Y₂Ga₂AlInN₆ (P1) by DFT (LDA) → m_e* 0.38 m0
Pt₂CuAl (P4/mmm), +2.4% uniaxial strain along [001] by DFT (LDA) → lowest optical-branch frequency at the BZ center (negative for an imaginary mode) 89.63 cm-1
GaAl₂B₂As₅ (Imm2), -1% uniaxial strain along [100] by DFT-r2SCAN (remark: without LO-TO splitting) → maximum zone-center phonon frequency (no LO-TO splitting) 618 cm-1
Mn₅CdSe (P4/mmm) by DFT-PBEsol → E_f 0.28 eV atom⁻¹
MgAu₃ (Cmmm) by DFT-PBE → theoretical density 14.41 g/cc, average nearest-neighbour interatomic distance 2.901 Å, a-axis length 5.802 Å, lattice parameter b 5.861 Å, lattice constant c 4.171 Å, Au-site bond length averaged over the 12 nearest neighbours 2.927 Å
ordered InP₀.₂As₀.₈ (I-4m2), +3% uniaxial strain along [110], other dimensions held by DFT-r2SCAN → average nearest-neighbour interatomic distance 2.649 Å, shortest bond length from As to its first coordination sphere 2.664 Å, longest As–neighbour distance in the first coordination sphere 2.667 Å
Th2Sn3Bi3 (R-3m), +3% uniaxial strain along [0001], other dimensions held by PET-OMat-S (machine-learned potential) → energy relative to the unstrained structure 7.452 meV/atom, applied uniaxial stress (σ > 0 for tension) 2.642 GPa
Ge5Si (Imm2), -0.5% biaxial strain in the (001) plane by DFT-PBEsol → a-axis length 3.976 Å, lattice parameter b 11.91 Å, lattice constant c 5.653 Å, theoretical density 4.855 g/cc, average nearest-neighbour interatomic distance 2.420 Å, shortest bond length from Ge to its first coordination sphere 2.401 Å
ordered VSe₁.₅Te₀.₅ (Pmn2₁), on the lattice of Mo2Se3Te by PBE+D3(BJ) → mean density of states in a window of roughly ±0.4 eV centred on E_F 0.529 states/eV per atom, spin polarisation near the Fermi level -17.39 %, maximum site-projected spin moment 0.856 μ_B
B3 HfN by DFT-PBEsol → atomic volume 14.4 Å³/atom [measured: HfN (Fm-3m): volume = 11.53 Å³/atom (diffraction)]
defect chalcopyrite HgGa2Se4 (I-4) by PET-OMat-S (machine-learned potential) → lowest optical-branch frequency at the BZ center (negative for an imaginary mode) 47.63 cm-1
Al3PAs2 (Imm2), -1% uniaxial strain along [100] by GFN1-xTB (tight binding) → atomic volume 21.4 Å³/atom
TiSiO₄ (I-4) by DFT-PBEsol → E_f -2.96 eV atom⁻¹
YGaAlN₃ (Cm), -0.75% uniaxial strain along [001] by DFT-PBE → longest N–neighbour distance in the first coordination sphere 2.011 Å, avg. transverse strain ε_T 0.213 %
GeZn6O7 (C2/m) by DFT (LDA) → E_f -1.71 eV atom⁻¹
Zr₃MoC₄ (C2/m), +3% uniaxial strain along [001] by DFT-PBEsol → mean density of states in a window of roughly ±0.2 eV centred on E_F 0.359 states/eV per atom, energy relative to the unstrained structure 13.53 meV/atom, applied uniaxial stress (σ > 0 for tension) 12.11 GPa